With PET-OMat-S (machine-learned potential), we obtain for Sr2CuO4 [I4/mmm] (+3% [001] uniaxial strain, lateral dimensions fixed) a strain energy of 6.826 meV per atom and a uniaxial stress σ (positive in tension) of 4.960 GPa.

With WC, we obtain for Cd3SeTe2 [P-3m1] (external pressure of 1.5 GPa) (remark: doubtful) a density of states within about 0.2 eV of the Fermi energy of 0.338 states/eV per atom.

Calculations on B2 NiGa with DFT (LDA) yield a density of states within about 0.2 eV of the Fermi energy of 0.415 states/eV per atom, an average vF of 7.441 10⁵ m/s, a G_Hill of 46.64 GPa, a Young's modulus E in the Hill approximation of 129.1 GPa, an elastic stiffness constant C11 of 204.4 GPa and an elastic stiffness constant C12 of 174.8 GPa.

Calculations on Ca3Mg2 [P4/mbm] with DFT-PBE yield a bulk modulus of 23 GPa.

Calculations on LiMgGa2Ge2 [P3m1] with DFT-PBEsol yield a lattice parameter along the a axis of 4.386 Å, a c-axis length of 6.547 Å, a calculated density of 4.810 g/cc, a mean NN distance of 2.687 Å, a min. Li–1NN distance of 2.842 Å and a maximum first-shell bond length around lithium of 3.302 Å.

Calculations on Mn2PCl [R-3m] (at 3 GPa) with DFT-PBE yield a calculated smallest direct gap of 0.834 eV.

Calculations on Sc5YN6 [P4/mmm] with PET-OMat-S+D3(BJ) (machine-learned potential) (remark: without LO-TO splitting) yield a highest Γ-point phonon frequency of 636 cm⁻¹.

With DFT-PBEsol, we obtain for NaCl-type calcium selenide (+1.2% axial strain in the [111] direction) a calculated smallest direct gap of 2.809 eV. Experimentally, unstrained CaSe (NaCl structure, Fm-3m) has a smallest direct gap of 4.9 eV (2 K, at X).

Calculations on LiRh [P-6m2] (biaxially strained by -3% in the (0001) plane) with DFT-PBEsol (remark: without LO-TO splitting) yield a highest Γ-point phonon frequency of 445 cm⁻¹.

With DFT-PBEsol, we obtain for D023 HfAl3 [I4/mmm] a density of states within about 0.2 eV of the Fermi energy of 0.286 states/eV per atom.

Calculations on NiFe5Pt2 [Cmmm] with DFT-PBEsol yield a net magnetic moment μ of 1.87 μB per atom.

With DFT-PBEsol, we obtain for 211 MAX phase vanadium aluminum carbide a volume of 11.7 Å^3/atom.

Calculations on SiSn [P63mc] with GW (G₀W₀@PBE) yield a calculated smallest direct gap of 0.579 eV.

With DFT-PBE, we obtain for K2PtC2 [P-3m1] (under +1.8% shear between [11-20] and [1-100]) (remark: doubtful) a directional harmonic mean hole mass ⟨1/mh*⟩⁻¹ of 0.488 m_e.

Calculations on K4CdP2 [R-3m] (+3% uniaxial strain along [0001]) with MACE-MPA-0 (machine-learned potential) yield a volume of 36.6 Å^3/atom.

With DFT-PBEsol, we obtain for YScAl2N4 [R-3m] a bulk modulus of 214 GPa.

Calculations on skippenite (Bi2Se2Te) [R-3m] (-0.8% axial strain in the [11-20] direction) with DFT (LDA) yield a strain energy of 0.354 meV per atom and a uniaxial stress σ (positive in tension) of -0.494 GPa.

With DFT-PBEsol, we obtain for Heusler Rh2CuSn [Fm-3m] (+3.6% biaxial strain in the (001) plane, other dimensions held) a lowest q = 0 optical phonon frequency ν_opt (minus sign if imaginary) of 132.5 cm⁻¹.

With r2SCAN+D3(BJ), we obtain for demicheleite-(Br) (BiSBr) [Pnma] a lattice parameter along the a axis of 8.242 Å, a lattice parameter b of 4.060 Å, a c-axis length of 9.858 Å, a calculated density of 6.462 g/cc and a mean NN distance of 2.747 Å. In the lab, it shows a = 8.02, b = 4.01, c = 9.7 Å (diffraction, on the paper's own axes) and a density of 6.83 g/cm³ (298 K, X-ray).

With DFT-PBEsol, we obtain for NiCuAl2 [P4/mmm] (biaxially strained by +1% in the (001) plane) a density of states within about 0.2 eV of the Fermi energy of 0.253 states/eV per atom.

Calculations on HfPtS4 [P2/m] with DFT (LDA) (remark: doubtful: it includes the strain energy of another functional's geometry) yield an E_f of -1.02 eV atom⁻¹.

With SevenNet-l3i5 (machine-learned potential), we obtain for IrCo3GeSi3 [R3] (at 5 GPa) a lowest q = 0 optical phonon frequency ν_opt (minus sign if imaginary) of 102.7 cm⁻¹.

With DFT-PBEsol, we obtain for Hf3TiAl2C2 [P3m1] an E_f of -0.71 eV atom⁻¹.

Calculations on V3GeS4O [P-6m2] with DFT-PBEsol (remark: doubtful: it includes the strain energy of another functional's geometry) yield an E_f of -0.60 eV atom⁻¹.